Simulation summary

Formula	Symmetry	Case	Theory	Remark	Result	expt.
Pd2AuGa2	P4/mbm, No. 127	Cu at the Au position, 1 in 6	r²SCAN	-	a 7.130 Å; cell parameter along the c axis 3.004 Å; doped-site bond distance d_avg, averaged over the 14 nearest neighbours 2.929 Å; relative change in volume per atom -0.651 %	-
ordered Sn0.2Ge0.2Si0.6	C2/m, No. 12	-	HSE	-	near-Fermi-level density of states (DOS, window half-width ≈ 0.4 eV) 0.028 states/eV per atom	-
(100)-oriented Sc5SbSe5 surface	C2/m, No. 12	11.5 Å film	TM	-	electron work function 3.81 eV	-
TiSe	Pnma, No. 62	-	r²SCAN	-	near-Fermi-level density of states (DOS, window half-width ≈ 0.4 eV) 0.570 states/eV per atom	-
Li2PbO3	-	(010) film, about 14 Å thick	GGA-PBEsol	-	IP 5.40 eV	-
UAl3	Pm-3m, No. 221	-	r²SCAN	not the ground state	volume 19.6 A^3/atom	volume 19.23 Å³/atom (diffraction)
Pd3In	Pm-3m, No. 221	Rh at the Pd position, 1 in 24	LDA	-	near-Fermi-level density of states (DOS, window half-width ≈ 0.4 eV) 0.815 states/eV per atom	-
PbI2	P3m1, No. 156	isolated sheet, 4 layers	MGGAC	-	electron affinity (EA) 3.52 eV	-
FeNiCu2	P4mm, No. 99	-	GGA-PBEsol	without LO-TO splitting	highest-frequency Γ mode without LO–TO splitting 290 cm-1	-
(110)-oriented L10 PdCd surface	-	8.5 Å film	r²SCAN	-	electron work function 4.23 eV	-
Nb3TeI7	P3m1, No. 156	isolated sheet, 3 layers	r²SCAN+D3(BJ)	-	cleavage energy Ecl 0.35 J/m^2	-
K2NiF4-type Ca2SiO4	I4/mmm	Sr substituting for Ca, 1 in 10	B3PW91	-	calculated largest eigenvalue gap in the neighborhood of the Fermi level 6.385 eV; calculated occupied-unoccupied gap 6.385 eV	-
Mg2CuInS4	I-42m, No. 121	Ag at the Cu position, 1 in 4	HSE	-	calculated largest eigenvalue gap in the neighborhood of the Fermi level 2.479 eV; calculated occupied-unoccupied gap 2.479 eV	-
(110)-oriented Ag7Cu3 surface	P4/mmm, No. 123	8.1 Å film	r²SCAN	-	near-Fermi-level density of states (DOS, window half-width ≈ 0.2 eV) 0.317 states/eV per atom	-
InGaSSe	C2/m, No. 12	neutral In self-interstitial, 24-atom cell, from the pure elements	r²SCAN+D3(BJ)-ATM	-	formation energy 2.03 eV	-
(100)-oriented Nb2W2Mo3 surface	C2/m, No. 12	9.9 Å film	GGA-PBEsol	-	near-Fermi-level density of states (DOS, window half-width ≈ 0.2 eV) 0.824 states/eV per atom	-